First-principles data

Task: estimate the HSE06 result for Rb2AgVSe4 [Fddd, No. 70].
Answer: calculated least direct gap 2.10 eV and calculated band gap with spin-orbit coupling 1.96 eV

Q: What does HSE06 with spin-orbit coupling give for NaAgSnTe2 [Pnma, No. 62]?
A: The calculated band gap is 0.81 eV.

Task: estimate the r2SCAN result for pyrochlore lanthanum hafnium oxide [Fd-3m, No. 227].
Answer: volume 14.2 Å³ per atom

Q: What does r2SCAN give for the (331) face of Rh2ZnGe [Fm-3m, No. 225]?
A: The surface energy is 1.41 J/m².

Q: What does r²SCAN+rVV10 give for CaLaSi2Te6 [R3, No. 146]?
A: The density is 4.90 g/cm³, the energy above competing phases is 143 meV/atom, the cohesive energy is 3.89 eV/atom and the states at Fermi level is 0.55 per eV per atom.

Task: estimate the r2SCAN result for Ba5PtAuAl18 [P4/nmm, No. 129].
Answer: density 4.49 g/cm³, energy above competing phases 22 meV/atom, cohesive energy 3.76 eV/atom and states at Fermi level 0.33 per eV per atom

Task: estimate the r2SCAN result for LaMoO4Cl (lanthanum chloride molybdate) [P21/c, No. 14].
Answer: calculated least direct gap 3.18 eV

Q: What does r2SCAN give for KPdSe [P21/c]?
A: The shear modulus is 8 GPa and the Young's modulus is 23 GPa.

Q: What does r2SCAN give for Ca3PoO6 [R-3, No. 148]?
A: The calculated band gap is 2.15 eV.

Q: What does r2SCAN give for the (10-110) face of La2Th3CN4 [R-3m, No. 166] (remark: on (1 0 −1 10), N next to Th, H to La, N and Th)?
A: The barrier to splitting adsorbed NH3 in r2SCAN is 0.35 eV and the transition-state energy for splitting NH3 in r2SCAN is -0.27 eV.

Task: estimate the HSE06 result for W3Te2Se4 [C2/c].
Answer: calculated least direct gap 1.66 eV and calculated band gap with spin-orbit coupling 1.26 eV

Task: estimate the r2SCAN result for LiMgB13C [Ima2].
Answer: calculated band gap 2.05 eV

Task: estimate the r²SCAN0 result for PtSi15O32 [C2/m, No. 12].
Answer: formation energy -2.80 eV per atom

Task: estimate the r2SCAN result for LuScAs2 [R-3m].
Answer: density 7.08 g/cm³, energy above competing phases 6 meV/atom, cohesive energy 5.16 eV/atom and states at Fermi level 0.10 per eV per atom

Task: estimate the r²SCAN+rVV10 result for ScGeTe [P4/nmm].
Answer: calculated band gap 0.00 eV

Q: What does r2SCAN give for Mg4Al6O12Te [I-43m, No. 217]?
A: The bulk modulus is 107 GPa.

Q: What does HSE06 give for LiMgOF [P4/nmm, No. 129]?
A: The calculated band gap is 7.33 eV.

Task: estimate the r²SCAN+U result for Ni3V2O8 (nickel orthovanadate) [R-3m, No. 166].
Answer: density 4.86 g/cm³ and energy above competing phases 19 meV/atom
When Ni3V2O8 (Cmce) is measured, the density is 4.86 g/cm³ (powder, X-ray density, X-ray and neutron diffraction).

Task: estimate the r2SCAN result for the (100) face of Mg2ZnO3 [P4/mmm, No. 123].
Answer: surface energy 1.00 J/m²

Task: estimate the r2SCAN result for Re7CN2 [P3m1].
Answer: density 18.93 g/cm³, energy above competing phases 14 meV/atom, cohesive energy 7.08 eV/atom and states at Fermi level 0.28 per eV per atom

Q: What does r²SCAN+rVV10 give for CoCd3 [I4/mmm]?
A: The formation energy is 0.23 eV per atom.

Task: estimate the r²SCAN+rVV10 result for Fr2ZnO2 [I4/mmm, No. 139].
Answer: bulk modulus 28 GPa

Q: What does r²SCAN+rVV10 give for Mg2Ti7C7O2 [I4/mmm, No. 139]?
A: The volume is 10.0 Å³ per atom.

Q: What does HSE06 give for zircon-type scandium orthovanadate [I41/amd, No. 141]?
A: The calculated least direct gap is 4.16 eV.
Experimentally, it has an optical gap of 3.49 eV (77 K, lowest band of the luminescence excitation spectrum).